Calculated properties

r2SCAN+U run on LiNbO3-type nickel titanium trioxide finished: volume = 10.1 Å³ per atom [measured: NiTiO3 (R-3): volume = 10.11 Å³/atom (diffraction)]
DD-r2SCANH with spin-orbit coupling run on BaHf(BO3)2 (R-3) finished: calculated band gap = 8.39 eV
r2SCAN+rVV10 run on SrIrAs (P213) finished: density = 8.52 g/cm³, energy above competing phases = -3 meV/atom, cohesive energy = 5.08 eV/atom, states at Fermi level = 0.21 per eV per atom
hybrid DFT (HSE06) run on Tl2BaBr4 (Pmmn) finished: calculated band gap = 2.59 eV
DFT (r2SCAN) run on lithium alanate (P21/c) finished: density = 1.24 g/cm³, energy above competing phases = -8 meV/atom, cohesive energy = 2.65 eV/atom [measured: LiAlH4 (monoclinic, P21/c): density = 0.917 g/cm³]
DFT (r2SCAN) run on LaPd2P2 (I4/mmm) finished: density = 7.79 g/cm³, energy above competing phases = 17 meV/atom, cohesive energy = 4.87 eV/atom, states at Fermi level = 0.29 per eV per atom
r2SCAN+rVV10 run on baddeleyite-type titanium(IV) oxide (P21/c) (remark: without LO-TO splitting) finished: highest zone-center phonon frequency = 801 cm⁻¹ [measured: TiO2 (rutile, P42/mnm): highest zone-centre phonon = 826 cm⁻¹ (B2g, highest Raman-active mode)]
linear response in PBEsol run on BaPdHg (P-6m2) finished: electron-phonon coupling λ = 0.36
DFT (r2SCAN) run on LaVN3 (P1) finished: volume = 12.9 Å³ per atom
PBEsol, harmonic run on RbCuSe (P63/mmc), element: Cu finished: frequency of the lowest optical phonon at the zone's centre by PBEsol (negative if imaginary) = 48 cm⁻¹, highest phonon at Γ without the LO shift by PBEsol = 193 cm⁻¹, lowest phonon among the waves that double the cell (negative if imaginary) by PBEsol = 29 cm⁻¹, most imaginary phonon (negative, or 0 if there is none) by PBEsol = 0 cm⁻¹, top of the phonon spectrum by PBEsol = 218 cm⁻¹, mean phonon frequency by PBEsol = 113 cm⁻¹
hybrid DFT (HSE06) run on Li2Si3B2O10 (P3121) finished: calculated least direct gap = 7.73 eV
DFT (r2SCAN) run on NiCu5Al6 (P-3m1) finished: density = 5.88 g/cm³, energy above competing phases = 50 meV/atom, cohesive energy = 4.08 eV/atom, states at Fermi level = 0.22 per eV per atom
r2SCAN+rVV10 run on Ti2O3(CNO)2 (Cm) finished: volume = 13.0 Å³ per atom
r2SCAN+rVV10 run on Pb2ZrTiO6 (Cm) finished: net magnetic moment = 0.00 μB per atom
r2SCAN+rVV10 run on Na2CaPdBi4 (P4/nmm) finished: calculated band gap = 0.00 eV
r2SCAN+D4 run on copper tetraiodomercurate (I-4), gap: HSE06, wavelength: 589, thickness: 500 finished: calculated Kane energy of the transition across the least direct gap = 1.79 eV
PBEsol, on the structure from HSE06, of the electrons alone, at long wavelengths run on Sr4CaO(O2)4 (I4/mmm) finished: refractive index in PBEsol = 1.863, birefringence in PBEsol = 0.059
r2SCAN+rVV10 run on cubic caesium lead bromide finished: change of the mean refractive index with pressure = 46.34 10⁻³ per GPa, largest stress-optic coefficient = 68.2 per TPa, largest acousto-optic figure of merit for longitudinal sound = 101.43 10⁻¹⁵ s³/kg, largest Brillouin figure n⁷p²/ρv = 1518.4 10⁻⁹ m² s/kg
hybrid DFT (HSE06) run on NaYTe2 (R-3m) finished: net magnetic moment = 0.00 μB per atom
r2SCAN+rVV10 run on NaSrSb (Pnma) finished: density-of-states mass of the electrons = 1.35 mₑ, electron mass in the lightest direction = 0.41 mₑ, electron mass in the heaviest direction = 1.42 mₑ, electrons' distance to the next band at their edge = 0.00 eV, density-of-states mass of the holes = 1.13 mₑ, hole mass in the lightest direction = 0.46 mₑ
hybrid DFT (HSE06) run on Na3PaTe4 (I-43m) finished: calculated band gap = 1.42 eV
DFT (r2SCAN) run on Li7Ge2VO10 (Cm) finished: formation energy = -2.29 eV per atom
DFT (r2SCAN) run on dipotassium dimolybdate (P-1) finished: volume = 16.0 Å³ per atom [measured: volume = 15.79 Å³/atom (diffraction)]
DFT (r2SCAN) run on YBiO2Br2 (R3m) finished: calculated band gap = 3.50 eV